Formula  Space group  Case  Method  Remark  Result  experiment
Fe2CuAl2Ga  I4/mmm, no. 139  -  SevenNet-0 (machine-learned potential)  -  bulk modulus K 134 GPa  -
Y3AlO6  R-3, no. 148  -  HSE  -  calculated widest gap in the density of states around EF 6.366 eV; calculated highest occupied to lowest unoccupied eigenvalue gap 6.366 eV  -
InPbClI2  Cmcm, no. 63  two-dimensional (2D) nanosheet, 2L  HSE  -  calculated direct gap Eg,dir 3.132 eV  -
Li2ZrO3(100) slab  Cmmm, no. 65  film 10.5 angstroms in thickness  GGA-PBEsol  -  surface energy γ 1.0 J m-2  -
CaAu2In  P63/mmc  (10-10) surface, 4.1 Å film  optB88-vdW  -  density of states within about 0.2 eV of the Fermi energy 0.383 states/eV per atom  -
CaYNi2As2  P6_3/mmc, no. 194  -  HSE  -  density of states within about 0.4 eV of the Fermi energy 0.274 states/eV per atom  -
skippenite (Bi2Se2Te)  -  lutetium substitutional on bismuth, 25% Lu doping  HSE06+D3  -  calculated widest gap in the density of states around EF 1.573 eV; calculated highest occupied to lowest unoccupied eigenvalue gap 1.573 eV  undoped Bi2Se2Te (alloy, R-3m): band gap = 0.25 eV (ARPES at 10-80 K)
GeSi7  P1  -  HSE  -  calculated widest gap in the density of states around EF 1.132 eV; calculated highest occupied to lowest unoccupied eigenvalue gap 1.132 eV  -
Sc4SbTeS3  Cm, no. 8  -  GGA-PBEsol  -  enthalpy of formation -1.6 eV per atom  -
Sr2SbSnP(010) slab  P2_1/m, no. 11  film 13.2 angstroms in thickness  HISS  -  calculated VBM–CBM gap 0.8 eV  -
YFe4Ge2  -  (100) surface slab, ~7 Å thick, outermost Ge replaced by Pb  GGA-PBEsol  -  average nearest-neighbour interatomic distance 2.404 angstrom; height difference Δz between the highest and lowest atoms 8.060 angstrom; distance from a substituted site to the nearest host atom in the film 2.649 angstrom  -
HfTi4NbN6  P4/mmm, no. 123  zirconium substitutional on titanium (site 2 of 2), substitution level 1/16  GGA-PBEsol  -  density of states within about 0.4 eV of the Fermi energy 0.413 states/eV per atom  -
Mo2V2S5Se3  Pm, no. 6  antimony substitutional on vanadium (next to 1 S and 5 Se), substitution level 1/4  PET-OMat-S (machine-learned potential)  doubtful: it includes the strain energy of another functional's geometry  substitution energy E_sub 4.7 eV  -
GaAl4P2As3(11-20) slab  R3m, no. 160  film 4.0 angstroms in thickness  r2SCAN+SOC  -  electron affinity (EA) 3.6 eV  -
NiSnBi  -  (11-20) surface slab, ~8 Å thick, indexed on the ordered crystal's axes, outermost Sn replaced by Pb  GGA-PBEsol  -  work function Φ 4.2 eV  -
In3Al2P5  Cm, no. 8  -  PET-MAD-S 1.6 (machine-learned potential)  -  volume 23 Å³ per atom  -
CuCoCr4S8  F-43m, no. 216  neutral hydrogen interstitial defect, 28-atom supercell  HSE  -  density of states within about 0.4 eV of the Fermi energy 0.191 states/eV per atom; spin polarization ratio near the Fermi energy 80.44 %; net magnetic moment of the simulation cell (spin only) 27 Bohr magnetons; maximum local spin moment 2.987 Bohr magnetons  -
AcPtI  -  neutral iodine-on-platinum antisite defect in a sheet, 24-atom supercell  r2SCAN+rVV10  doubtful  net magnetic moment of the simulation cell (spin only) 0.000 Bohr magnetons; maximum local spin moment 0.000 Bohr magnetons  -
V4Cr2Mn3(10-10) slab  P-3m1, no. 164  film 13.9 angstroms in thickness  HSE  -  work function Φ 4.1 eV  -
InSiTe3  P-31m, no. 162  bismuth substitutional on silicon, 16.7% Bi doping  r2SCAN+D3(BJ)  doubtful  net magnetic moment of the simulation cell (spin only) 0.500 Bohr magnetons; maximum local spin moment 0.096 Bohr magnetons  -
Ag4ZnIn2(100) slab  C2/m, no. 12  film 5.8 angstroms in thickness  optB88-vdW  doubtful  density of states within about 0.2 eV of the Fermi energy 0.419 states/eV per atom  -
K2HOBr(100) slab  P2_1/m, no. 11  film 12.6 angstroms in thickness  SCAN  -  electron affinity (EA) 0.7 eV  -
Sc2ZrO  P63/mmc  (10-10) surface, 8.2 Å film  r2SCAN+D3(BJ)  -  density of states within about 0.2 eV of the Fermi energy 1.099 states/eV per atom  -
Ag3SbSe3  R-3  neutral Se-on-Sb antisite, 28-atom cell, from the pure elements  PET-OMat-S (machine-learned potential)  -  formation energy E_f 1.6 eV  -